hexagonal LuI3 [No. 176], shear strain of +3.6% between the [0001] and [11-20] directions / r2SCAN+D4 / calculated smallest direct gap: 2.799 eV; vs experimental value: unstrained LuI3 (R-3): band gap = 4.2 eV
Sn4Ge2S3Te3 [P3m1] / r2SCAN (remark: doubtful: the gap is so narrow that the bands may be crossed or inverted) / calculated smallest direct gap: 0.382 eV
NaCuIn2Se2Te2 [C2] / PBEsol+D3(BJ) / calculated smallest direct gap: 0.267 eV
Mg2CuAlS4 [I-42m] / PBE0 / calculated smallest direct gap: 4.186 eV
cubic Sr4In6O12S [No. 217] / DD-RSH-CAM / calculated smallest direct gap: 4.044 eV
monoclinic benzene (C6H6) [P21/c], at 0.5 GPa / rVV10 / calculated smallest direct gap: 4.117 eV
orthorhombic IF5 [No. 36], +3% (001) biaxial strain / MVS / calculated smallest direct gap: 6.064 eV
trigonal MgHg2Zn3Te6 [No. 156] / r2SCAN+D3(BJ) / calculated smallest direct gap: 0.795 eV
trigonal TiSn2SSe5 [No. 156] / HSE06 / calculated smallest direct gap: 1.154 eV
monoclinic SrZn5Se6 [No. 12] / HSE06 / calculated smallest direct gap: 2.052 eV
orthorhombic NaS [No. 64] / PBEsol (remark: doubtful: it relaxed to a cell whose proportions differ from the given one's by over 8%) / calculated smallest direct gap: 1.760 eV
Ga3Al2As5 [I-4m2], +1.5% uniaxial strain along [100] / TPSS / calculated smallest direct gap: 0.916 eV; vs experimental value: Al0.40Ga0.60As (alloy, F-43m): band gap = 1.92 eV (film, 296 K, band-edge photoluminescence peak energy, composition by AES)
rhombohedral Na5CuAs2 [No. 166] / HSE06 / calculated smallest direct gap: 1.216 eV
BeAg2SnTe4 [Ama2] / HSE06 / calculated smallest direct gap: 0.589 eV
tetragonal NaNbO3 [No. 99] / PBEsol / calculated smallest direct gap: 2.568 eV; vs experimental value: NaNbO3 (Pbcm): smallest direct gap = 4.45 eV (295 K, spectroscopic ellipsometry)
monoclinic YLuH2O2S2 [No. 6], +2.4% (001) biaxial strain, out-of-plane dimension fixed / HSE06 / calculated smallest direct gap: 4.316 eV / hole mass (harmonic mean over directions): 0.996 m_e / median energy of the optical transitions: 7.995 eV